Computed values

Within DFT-r2SCAN, orthorhombic MgMn$_3$F$_8$ (Immm) is found to have a maximum local spin moment of 4.293 μB.
trigonal HfSSe (P3m1) was studied in PBE+D3(BJ), where its a-axis length equals 3.660 angstrom, its length of lattice vector c equals 5.913 angstrom, its theoretical density equals 7.009 g cm⁻³, its mean nearest-neighbour distance equals 2.583 angstrom, its shortest Hf nearest-neighbour distance equals 2.540 angstrom and its distance from Hf to its farthest first-shell neighbor equals 2.671 angstrom.
hexagonal Ca$_3$Ag$_3$PSb$_2$ (P$\bar{6}$) (on the lattice of Ca3Ag3PAs2) was studied in PET-OMat-S (machine-learned potential), where its bulk elastic modulus equals 85 GPa.
K2NiF4-type barium orthostannate (+1.5% biaxial strain in the (001) plane) was studied in DFT-PBEsol, where its out-of-plane strain normal to (001) equals -1.008 %.
Within DFT-r2SCAN, cubic Sr$_2$HfPbO$_6$ (Fm$\bar{3}$m) is found to have a calculated bandgap of 3.25 eV.
cubic HfPdAl (F$\bar{4}$3m) (on the lattice of HfAuAl) was studied in optB88-vdW, where its electronic density of states near the Fermi level (within about 0.2 eV) equals 1.782 states/eV per atom and its mean Fermi speed equals 1.505 10⁵ m/s.
rhombohedral Sc$_2$InAlO$_6$ (R3) (+2% biaxial strain in the (0001) plane, other dimensions held) was studied in MACE-MPA-0 (machine-learned potential), where its elastic strain energy equals 11.89 meV atom⁻¹ and its average in-plane stress (σ$_{xx}$ + σ$_{yy}$)/2 (tensile > 0) equals 8.085 GPa.
orthorhombic Si$_2$GeO$_6$ (C222) (+2.4% biaxial strain in the (100) plane, other dimensions held) was studied in DFT-PBEsol, where its mean nearest-neighbour distance equals 1.656 angstrom, its shortest O nearest-neighbour distance equals 1.638 angstrom and its distance from O to its farthest first-shell neighbor equals 1.765 angstrom.
Within DFT-PBE, wurtzite cadmium oxide (P6$_3$mc) is found to have a bulk elastic modulus of 93 GPa. Experimentally, CdO (halite, Fm-3m) has a bulk modulus of 148 GPa (static compression).
Within DFT-PBEsol, orthorhombic LaBiN$_2$Br$_2$ (Pmm2) (remark: doubtful: it includes the strain energy of another functional's geometry) is found to have an E$_f$ of -0.45 eV per atom.
NiCoSi4 (P4/mmm) was studied in DFT-PBEsol, where its theoretical density equals 5.035 g cm⁻³, its mean nearest-neighbour distance equals 2.300 angstrom, its a-axis length equals 3.765 angstrom, its length of lattice vector c equals 5.350 angstrom and its ⟨d$_{NN}$⟩ (Ni site, 8-fold coordination) equals 2.323 angstrom.
cubic GaSb$_3$N$_4$ (P$\bar{4}$3m) was studied in DFT-r2SCAN, where its calculated bandgap equals 0.00 eV.
Within DFT-r2SCAN, rhombohedral Ba$_3$AsPO$_8$ (R3m) (+4.5% uniaxial strain along [0001]) is found to have a m$_h$* (harmonic average over directions) of 2.908 m_e and an applied uniaxial stress (σ > 0 for tension) of 4.581 GPa.
Ga5AlAs5Sb (P3m1) was studied in DFT-PBE, where its E$_f$ equals -0.31 eV per atom.
Within DFT-PBE, CsRbZrI6 (F-43m) is found to have a ν$_{VRH}$ of 0.289, a longitudinal sound velocity v$_l$ (polycrystalline) of 1.808 km/s, an isotropic aggregate V$_S$ of 0.984 km/s and a Debye temperature from elastic constants of 90.11 K.
nevskite (bismuth monoselenide) was studied in r²SCAN+D3(BJ), where its a-axis length equals 4.214 angstrom, its length of lattice vector c equals 23.38 angstrom, its theoretical density equals 7.980 g cm⁻³, its mean nearest-neighbour distance equals 2.923 angstrom, its shortest Se nearest-neighbour distance equals 2.859 angstrom and its distance from Se to its farthest first-shell neighbor equals 3.095 angstrom. Experiment gives it a = 5.99 Å (298 K) and a density of 7.98 g/cm³.
Within r²SCAN+D3(BJ), Ga2AlN3 (P3m1) (P3m1 order with 17% unlike pairs) (remark: doubtful: it includes the strain energy of another functional's geometry) is found to have an E$_f$ of -1.05 eV per atom.
Within DFT-PBE, alpha-CsCl (Pm-3m) (+1.5% biaxial strain in the (110) plane) is found to have a V/N of 37.9 Å³ per atom. When unstrained CsCl (Pm-3m) is measured, the volume is 34.84 Å³/atom (diffraction).
Within DFT-PBEsol, triclinic KMoS$_2$ (P$\bar{1}$) (-2% uniaxial strain along [100]) (remark: doubtful) is found to have a m$_h$* (harmonic average over directions) of 2.002 m_e.
Within DFT-PBE, tetragonal GaAl$_3$P$_2$Sb$_2$ (P$\bar{4}$m2) (+2% biaxial strain in the (001) plane) is found to have an a-axis length of 4.234 angstrom, a length of lattice vector c of 11.41 angstrom, a theoretical density of 3.703 g cm⁻³, a mean nearest-neighbour distance of 2.530 angstrom, a shortest Al nearest-neighbour distance of 2.455 angstrom and a distance from Al to its farthest first-shell neighbor of 2.658 angstrom.
Within GFN1-xTB (tight binding), rhombohedral Al$_4$PAs$_3$ (R3m) (+3% biaxial strain in the (0001) plane) is found to have an elastic strain energy of 15.49 meV atom⁻¹ and an average in-plane stress (σ$_{xx}$ + σ$_{yy}$)/2 (tensile > 0) of 3.627 GPa.
Within DFT-PBEsol, BaCaTi2O6 (P4/mmm) (+1.5% biaxial strain in the (001) plane) is found to have a V/N of 12.2 Å³ per atom.
tetragonal Cu$_2$OSe (P$\bar{4}$m2) (+2.25% shear strain between [100] and [001]) was studied in PBE+D3(BJ), where its electronic density of states near the Fermi level (within about 0.2 eV) equals 0.442 states/eV per atom and its mean Fermi speed equals 4.583 10⁵ m/s.
Within DFT-PBEsol, tetragonal Fe$_5$B$_2$Ge (I4/mcm) (remark: doubtful: it includes the strain energy of another functional's geometry) is found to have an E$_f$ of -0.28 eV per atom.
Within DFT-PBEsol, orthorhombic In$_2$AuGaP$_4$ (Pmm2) (+2.4% biaxial strain in the (100) plane, other dimensions held) is found to have an electronic density of states near the Fermi level (within about 0.2 eV) of 0.394 states/eV per atom, an elastic strain energy of 13.62 meV atom⁻¹ and an average in-plane stress (σ$_{xx}$ + σ$_{yy}$)/2 (tensile > 0) of 3.824 GPa.
RbAgCuBr4 (P42/mmc) was studied in PET-OMat-S (machine-learned potential), where its V/N equals 37.0 Å³ per atom.
trigonal Ta$_5$MoC$_3$N$_3$ (P3m1) was studied in TPSS, where its electronic density of states near the Fermi level (within about 0.4 eV) equals 0.344 states/eV per atom.
Within rev-vdW-DF2, WMoSe4 (P-6m2) (+0.8% biaxial strain in the (0001) plane) is found to have an a-axis length of 3.329 angstrom, a length of lattice vector c of 13.01 angstrom, a theoretical density of 7.922 g cm⁻³, a mean nearest-neighbour distance of 2.548 angstrom, a shortest Se nearest-neighbour distance of 2.545 angstrom and a distance from Se to its farthest first-shell neighbor of 2.551 angstrom.
Within PET-MAD-S 1.6 (machine-learned potential), tetragonal TaNbRu$_6$ (P4/mmm) (-1.6% biaxial strain in the (001) plane) is found to have a V/N of 14.4 Å³ per atom.
Within PBE+U, EuRu2CP (Cmcm) is found to have a total magnetic moment per atom of 0.00 μB per atom.
Within DFT-PBE, a 2D form of chromium triiodide (remark: without LO-TO splitting) is found to have a highest Γ-point phonon frequency of 245 cm-1.
PdPt (Imma) was studied in DFT (LDA), where its ΔE relative to the R$\bar{3}$m configuration equals 4.575 meV atom⁻¹.